Formula & Symmetry & Case & Theory & Result & measured \\
\hline
Li3TaSe4 & P-43m & - & HSE06 hybrid DFT & theoretical minimum direct band gap 3.853 eV; directional harmonic mean hole mass ⟨1/mh*⟩⁻¹ 1.545 m_e & - \\
monoclinic RbNaTeBr4Cl2 & C2, No. 5 & - & HSE12 & theoretical minimum direct band gap 3.763 eV; shear modulus (VRH average) 3.43 GPa; isotropic Young's modulus in the Voigt–Reuss–Hill (VRH) scheme 9.15 GPa; Hill-averaged Poisson ratio 0.334; polycrystalline longitudinal sound velocity 2.123 km/s; transverse acoustic velocity vT in polycrystalline form 1.060 km/s & - \\
rhombohedral Hg2Zn4S5Se & R3m, No. 160 & - & SCAN0 & theoretical minimum direct band gap 2.380 eV & - \\
Mg2Zn3Se4Te & R3m & -1.2% uniaxial strain along [1-100] & HSE06 hybrid DFT & theoretical minimum direct band gap 1.471 eV; E_strained − E_unstrained 0.714 meV per atom; applied uniaxial stress (σ > 0 for tension) -0.738 GPa & - \\
monoclinic Cd2Zn4S2TeSe3 & C2, No. 5 & - & MN12-SX & theoretical minimum direct band gap 1.814 eV & - \\
tetragonal NaLaHfO4 & P4/nmm, No. 129 & same cell size and shape as NaLaTiO4 & HSE06 hybrid DFT & theoretical minimum direct band gap 4.809 eV & - \\
Ga3BP3Sb & Amm2 & on the lattice of Al3BP3Sb & r2SCAN meta-GGA & theoretical minimum direct band gap 1.070 eV & - \\
orthorhombic Na2CdCl4 & Cmmm, No. 65 & same cell size and shape as Na2MgCl4 & LAK & theoretical minimum direct band gap 4.745 eV & - \\
monoclinic CuCdAlS3 & Cm, No. 8 & - & HSE06 hybrid DFT & theoretical minimum direct band gap 1.948 eV & - \\
tetragonal BeHg2Zn2Se5 & I-4m2, No. 119 & +2.4% [100] uniaxial strain, lateral dimensions fixed & HSE06 hybrid DFT & theoretical minimum direct band gap 1.224 eV; E_strained − E_unstrained 4.081 meV per atom; applied uniaxial stress (σ > 0 for tension) 2.219 GPa & - \\
trigonal MgCdSnS3 & P3m1, No. 156 & +1% equibiaxial strain in (11-20) & HSE06 hybrid DFT & theoretical minimum direct band gap 1.806 eV; E_strained − E_unstrained 1.583 meV per atom; average in-plane normal stress (+ tensile, − compressive) 1.203 GPa & - \\
trigonal ZrSn2S2Se4 & P3m1, No. 156 & +2.4% uniaxial deformation along [0001] & DFT-LDA & theoretical minimum direct band gap 0.738 eV & - \\
rhombohedral Ca2HgI4 & R-3m, No. 166 & - & HSE06 hybrid DFT & theoretical minimum direct band gap 4.063 eV & - \\
AgCuSc2Se4 & I-42m & - & HISS+SOC & theoretical minimum direct band gap 2.689 eV; directional harmonic mean hole mass ⟨1/mh*⟩⁻¹ 1.299 m_e & - \\
skippenite (Bi2Se2Te) & R-3m & at 3 GPa & r²SCANh & theoretical minimum direct band gap 1.191 eV & Bi2Se2Te (alloy, R-3m) at ambient pressure: band gap = 0.25 eV (ARPES at 10-80 K) \\
Cs4Sn3PbSb4 & P3m1 & -0.8% biaxial strain in the (10-10) plane & r²SCANh & theoretical minimum direct band gap 0.627 eV & - \\
orthorhombic ScAgHfS4 & Imma, No. 74 & same cell size and shape as ScAgTiS4 & DFT-LDA & theoretical minimum direct band gap 0.182 eV & - \\
CsInW2O8 & P-3m1 & -3% biaxial strain in the (10-10) plane, other dimensions held & HSE06 hybrid DFT & theoretical minimum direct band gap 6.338 eV & - \\
orthorhombic GaAl2P2As & Imm2, No. 44 & - & HSEsol & theoretical minimum direct band gap 2.296 eV & - \\
tetragonal Na2HgSe2 & I4/mmm, No. 139 & +1.6% equibiaxial strain in (001) & optB88-vdW & theoretical minimum direct band gap 1.447 eV & - \\
orthorhombic PbZrO3 (lead zirconium oxide) & Ima2, No. 46 & - & DD-r²SCANH & theoretical minimum direct band gap 4.013 eV & - \\
tetragonal GaBAs2 & P-4m2, No. 115 & under 3 GPa pressure & GGA-PBEsol & theoretical minimum direct band gap 0.533 eV & - \\
monoclinic InGaAl2P4 & Cm, No. 8 & - & HSE06 hybrid DFT & theoretical minimum direct band gap 2.517 eV & - \\
KAgCaSeS & P-1 & - & HSE06 hybrid DFT & theoretical minimum direct band gap 3.567 eV & - \\